Calculated properties

compound & space group & system & measured & functional & remark & result \\
\hline
cubic Li1 Rh1 Si1 Zr1 & F-43m & - & - & DFT-r2SCAN & without LO-TO splitting & highest Γ-point phonon frequency 427 cm⁻¹ \\
AuPTe & Cm & -2.4% uniaxial strain along [010] & - & DFT-HSE06 & - & DOS near E$_F$ (about ±0.2 eV) 0.215 states/eV per atom \\
trigonal Hg3 Mg1 S3 Te1 & P3m1 & - & - & PET-OMat-S (machine-learned potential) & - & volume 28 Å³/atom \\
cubic Cu1 In3 & Pm-3m & - & - & SCAN & - & calculated electronic band gap 0.0 eV \\
hexagonal B6 Lu2 Mg1 & P6$_3$/mmc & - & - & DFT-PBEsol & - & volume 10 Å³/atom \\
triclinic C$_2$H$_7$N$_3$O$_2$ & P-1 & +2.4% biaxial strain in the (010) plane, other dimensions held & - & B3LYP & - & calculated smallest direct gap 5.633 eV \\
monoclinic C2 S5 Se1 Tl4 & C2 & - & - & HLE16 & doubtful & CBM effective mass 3.59 m₀ \\
rhombohedral Ca4 Cd1 Sn2 & R-3m & on the lattice of Ca4ZnSn2 & - & MS1 & - & calculated electronic band gap 0.0 eV \\
tetragonal Hg4 Pb1 S5 & I4/mmm & - & - & DFT-r2SCAN & - & volume 22 Å³/atom \\
Li2ZnSiTe4 & I-4 & - & - & PET-OMat-S+D3(BJ) (machine-learned potential) & - & bulk modulus K 33 GPa \\
SrCoCu4 & P-6m2 & - & - & DFT-r2SCAN & - & density 7.122 g cm⁻³; mean nearest-neighbor separation 2.573 Å; lattice parameter along the a axis 5.230 Å; lattice constant c 3.945 Å; mean Co-site bond distance (CN = 6) 2.483 Å \\
rhombohedral F6 Pb1 Re1 & R-3m & - & - & DFT-r2SCAN & - & volume 14 Å³/atom \\
orthorhombic La3 Mg2 Sn1 & Cmmm & - & - & PBEsol+SOC & - & DOS near E$_F$ (about ±0.2 eV) 1.009 states/eV per atom \\
monoclinic SiO$_2$ (silica) & C2/m & - & SiO2 (amorphous): transverse speed of sound = 3.8 km/s (298 K), Debye temperature = 495 K (from elastic constants, low-temperature limit) & SOGGA & - & speed of sound (shear waves, polycrystal) 6.144 km/s; θ$_D$ from elastic constants 1005 K \\
tetragonal scheelite bismuth vanadate & - & +1.6% biaxial strain in the (001) plane, other dimensions held & - & DSH & - & calculated electronic band gap 4.1 eV \\
orthorhombic SnO (tin monoxide) & Pmn2$_1$ & +2.25% shear strain between [100] and [001] & - & mTASK & - & hole effective mass (harmonic mean over directions) 0.700 m₀ \\
rhombohedral C4 Cl3 Co1 O4 Si1 & R3 & +0.75% uniaxial strain along [11-20] & - & CHGNet 0.3.0+D3(BJ) (machine-learned potential) & - & volume 19 Å³/atom \\
InAlSe3 & Cmc21 & +1.5% biaxial strain in the (010) plane & - & rev-vdW-DF2 & - & E$_{strained}$ − E$_{unstrained}$ 3.547 meV/atom; mean biaxial stress (tension positive) 1.460 GPa \\
B11 TiAu & P4/nmm & - & TiAu (Pm-3m): volume = 17.23 Å³/atom (diffraction) & DFT-PBEsol & - & volume 16 Å³/atom \\
orthorhombic Ba1 O6 Pd1 Pt2 & Cmmm & on the lattice of SrPdPt2O6 & - & DFT-PBEsol & doubtful: two programs disagree under PBEsol & bulk modulus K 231 GPa \\
SrAg3 & Pnma & - & - & DFT-PBEsol & - & DOS near E$_F$ (about ±0.4 eV) 0.394 states/eV per atom; E − E(R-3m) -35.55 meV/atom \\
monoclinic C$_2$H$_6$Hg & P2$_1$/c & at 0.5 GPa & - & r²SCAN+rVV10 & doubtful & hole effective mass (harmonic mean over directions) 2.420 m₀ \\
cubic Sc3 Sn1 & Pm-3m & - & - & MACE-MPA-0 (machine-learned potential) & - & polycrystalline P-wave velocity 4.879 km/s; speed of sound (shear waves, polycrystal) 2.748 km/s; θ$_D$ from elastic constants 318.7 K \\
tetragonal Ba1 Mn1 O4 Sr1 & I4mm & - & - & PBEsol+SOC & - & maximum spin magnetic moment on a single atom 2.557 μB; magnitude of the largest atomic orbital magnetic moment 0.024 μB \\
trigonal C1 Nb1 Zr1 & P-3m1 & at 10 GPa & - & MN12-SX & - & calculated electronic band gap 0.0 eV \\
lithium aluminum diselenide & I-42d, #122 & - & - & DFT-r2SCAN & - & CBM effective mass 0.40 m₀ \\
rhombohedral Ge2 Ni1 Ru1 Si2 & R-3m & - & - & DFT-HSE06 & doubtful: it includes the strain energy of another functional's geometry & formation energy -0.2 eV per atom \\
C4OS5 & Pc & - & - & r²SCAN+D3(BJ) & - & CBM effective mass 1.55 m₀ \\
trigonal Bi1 I6 K1 Mg1 & P312 & +1.5% biaxial strain in the (0001) plane, other dimensions held & - & r²SCAN+rVV10 & - & E$_{strained}$ − E$_{unstrained}$ 2.513 meV/atom; mean biaxial stress (tension positive) 0.627 GPa \\
tetragonal Cu1 In1 Ni2 & I-4m2 & - & - & DFT (LDA) & - & DOS near E$_F$ (about ±0.2 eV) 0.584 states/eV per atom; average electron speed at the Fermi level 4.924 10⁵ m/s \\
tetragonal Ca2 Cu1 Ga1 Te4 & I-42m & - & - & vdW-DF-cx & - & volume 34 Å³/atom \\
HfGa2F8 & C2/m & - & - & DFT-PBEsol & - & hole effective mass (harmonic mean over directions) 1.551 m₀ \\